Simulation summary

Formula; Symmetry; System; Functional; Remark; Result; lab value
TiHf3CN3; #25; on the lattice of Hf3ZrCN3; HSE06; doubtful: the k-mesh, or the interpolation on it, may be too coarse; density of states within about 0.2 eV of the Fermi level 0.277 states/eV per atom; -
TiBaP2S8; #147; +3% biaxial strain in the (0001) plane; DD-RSH-CAM; -; computed smallest direct gap 1.937 eV; -
As5P3; #1; -; r²SCAN+D3(BJ); -; mean distance from As to its 3 nearest neighbours 2.398 Å; -
CaF2-type nickel disilicide; -; +1.5% biaxial strain in the (110) plane; PBEsol; -; volume 13.3 Å³/atom; unstrained NiSi2 (Fm-3m): volume 13.17 Å³/atom (diffraction)
TlWOI2Br2; #12; -; r²SCAN+rVV10; -; energy of formation -1.08 eV/atom; -
Ag2Au4La; #139; -; r2SCAN; -; density of states within about 0.2 eV of the Fermi level 0.481 states/eV per atom; -
BaSb; #187; -; r2SCAN; -; bulk modulus 29 GPa; -
RhFe2Mo; #139; -; LDA; -; "density of states within about 0.2 eV of the Fermi level 1.199 states/eV per atom; mean Fermi velocity 3.220 10⁵ m/s; largest spin moment on one atom 0.000 μB"; -
ordered In0.2Al0.8N; #82; -; optB88-vdW; doubtful: it includes the strain energy of another functional's geometry; energy of formation -1.35 eV/atom; -
AuAg3CsRbAs2; #8; -; r²SCAN+SOC; -; volume 33.8 Å³/atom; -
MgCaLi2Br4Cl2; #1; +2% uniaxial strain along [010]; r2SCAN; -; "lowest optical phonon at the zone centre (negative if imaginary) 59.67 cm⁻¹; mean electronic relative permittivity 3.029; long-wavelength refractive index (mean over directions) 1.740"; -
ordered CoGa0.5Al0.5; #123; -; r2SCAN; -; volume 11.4 Å³/atom; -
Nb3Ti; #123; -; PET-OMAD-S (machine-learned potential); -; "elastic constant C44 11.97 GPa; Poisson's ratio (Hill average) 0.442; longitudinal speed of sound in a polycrystal 4.414 km/s; transverse speed of sound in a polycrystal 1.421 km/s; elastic Debye temperature 186.6 K"; Ti0.25Nb0.75 (alloy, Im-3m): Debye temperature 254 K (calorimetric, low-temperature specific heat)
boron phosphide (BP); #136; -; AFQMC; -; cohesive energy 5.099 eV/atom; BP (F-43m): cohesive energy 5.14 eV per atom (with the zero-point energy taken out)
ZnO2; Pa-3; +0.5% biaxial strain in the (110) plane; r²SCAN+D4; -; "lowest optical phonon at the zone centre (negative if imaginary) 131.1 cm⁻¹; mean electronic relative permittivity 3.793; long-wavelength refractive index (mean over directions) 1.948"; -
Ti3TaIn2; P4/mmm; at 2.5 GPa; PBEsol; without LO-TO splitting; top optical phonon 256 cm-1; -
MgO; Fm-3m; +1.6% uniaxial strain along [110]; GW (G₀W₀@r²SCAN); -; computed band gap 7.54 eV; unstrained MgO (rock-salt, Fm-3m): band gap 7.8 eV (approximate)
YSc5N6; #10; -; r²SCAN0; -; computed smallest direct gap 1.876 eV; -
YRhAgZn; F-43m; -; HSE06; -; "density of states within about 0.2 eV of the Fermi level 0.481 states/eV per atom; mean Fermi velocity 6.417 10⁵ m/s; elastic constant C11 100.3 GPa; elastic constant C12 101.6 GPa; elastic constant C44 6.22 GPa"; -
KAlSeTe; I212121; -; DD-r²SCANH; -; computed smallest direct gap 4.180 eV; -
Lu3TaO7; C2221; -; r2SCAN; -; computed band gap 3.82 eV; -
TlSrClBr2; #11; -; HSE06; -; computed band gap 4.30 eV; -
ordered InP0.6Sb0.4; #44; -; PET-OMAD-S (machine-learned potential); -; bulk modulus 53 GPa; -
Hf2LaNaO6; #146; -; SevenNet-l3i5 (machine-learned potential); without LO-TO splitting; top optical phonon 785 cm-1; -